Calculations on MgYPd5AsP (space group P4mm) with r2SCAN yield a V/N of 16.4 A^3/atom.

Calculations on Pd5Si2 (space group C2/c) with r2SCAN yield a V/N of 14.7 A^3/atom.

Calculations on InBi2Se4 (space group R-3m) with optB88-vdW yield a V/N of 29.0 A^3/atom.

Calculations on Cu2SO4 (space group P2/c) with MACE-MPA-0+D3(BJ) (machine-learned potential) yield a V/N of 13.2 A^3/atom.

With PET-OMat-S (machine-learned potential), we obtain for Sr3SnTe4 (space group Pmm2) ([001] axis strained uniaxially by +2%) a V/N of 37.5 A^3/atom.

With PBEsol, we obtain for GaVO4 (space group P2/c) a V/N of 9.6 A^3/atom.

Calculations on LiTiNO (space group Pmmn) with r2SCAN yield a V/N of 9.1 A^3/atom.

With mBEEF, we obtain for Ba2ZrS2Te2 (space group I4/mmm) ([001] axis strained uniaxially by -1.5%) a V/N of 32.0 A^3/atom.

Calculations on Ta6Pt7 (space group R-3m) with HSEsol yield a V/N of 16.1 A^3/atom.

Calculations on Rb3SbF6 (space group R3) ((0001) biaxial strain, ε = -2%) with r2SCAN yield a V/N of 20.0 A^3/atom.

Calculations on Cd4PbTe5 (space group R-3m) with r2SCAN yield a V/N of 29.3 A^3/atom.

With rVV10, we obtain for Xe (space group Im-3m) (at 0.5 GPa) a V/N of 51.8 A^3/atom.

Calculations on La2Ni4CuSi3 (space group P-4m2) with SevenNet-l3i5 (machine-learned potential) yield a V/N of 16.1 A^3/atom.

Calculations on Al6AsP5 (space group Cm) ([001] axis strained uniaxially by +2%) with PET-MAD-S 1.6 (machine-learned potential) yield a V/N of 21.1 A^3/atom.

Calculations on Ta4Ru2NiAl9 (space group P4mm) (-3% biaxial strain in the (001) plane) with r2SCAN yield a V/N of 14.8 A^3/atom.

Calculations on AgSn2Sb (space group Imma) with PET-MAD-S 1.6 (machine-learned potential) yield a V/N of 26.3 A^3/atom.

With PBEsol, we obtain for MnFeAu4Pd3 (space group P1) a V/N of 15.3 A^3/atom.

Calculations on Ta3WAl12 (space group Immm) with SevenNet-l3i5 (machine-learned potential) yield a V/N of 15.7 A^3/atom.

Calculations on Lu2NbVO8 (space group C2) with PBEsol yield a V/N of 11.5 A^3/atom.

When Mg2GeO4 (Fd-3m) at ambient pressure is measured, the volume is 10.01 Å³/atom (diffraction). With r2SCAN, we obtain for Mg2GeO4 (space group Fd-3m) (at 5 GPa) a V/N of 9.7 A^3/atom.

Calculations on Ag2CuAu3 (space group P3m1) with PBEsol yield a V/N of 16.3 A^3/atom.

With HSE06, we obtain for ordered AlSb0.5P0.5 (space group I-42d) a V/N of 25.8 A^3/atom.

With r2SCAN+D3(BJ), we obtain for Mo2ReS3Se3 (space group Cm) a V/N of 19.2 A^3/atom.

Calculations on Ti4CuAl (space group P4/mmm) with MACE-MPA-0 (machine-learned potential) yield a V/N of 16.0 A^3/atom.

Calculations on Mg2La2Sb2O (space group I4/mmm) with r2SCAN yield a V/N of 23.5 A^3/atom.

Calculations on ordered Cd0.6Mg0.4Te (space group R3m) with r2SCAN yield a V/N of 34.6 A^3/atom.

Calculations on BeCd6S7 (space group R3) with PET-OMAD-S+D3(BJ) (machine-learned potential) yield a V/N of 22.1 A^3/atom.

Calculations on ordered Sn1.5SiGe0.5N4 (space group Cm) with PET-OMAD-S (machine-learned potential) yield a V/N of 11.0 A^3/atom.

With PET-OMat-S (machine-learned potential), we obtain for ordered CdSe0.5S0.25Te0.25 (space group P1) (P1-ordered, unlike-pair fraction 60%) a V/N of 30.4 A^3/atom.

With r2SCAN, we obtain for Nb2WMo4 (space group Fmm2) (at 6 GPa) a V/N of 15.9 A^3/atom.

Calculations on In7Te (space group Fm-3m) ([110] axis strained uniaxially by -1.5%) with PBEsol (remark: doubtful: the k-mesh, or the interpolation on it, may be too coarse) yield a V/N of 26.5 A^3/atom.

With PBEsol, we obtain for LaPtGa3 (space group I4mm) a V/N of 19.8 A^3/atom.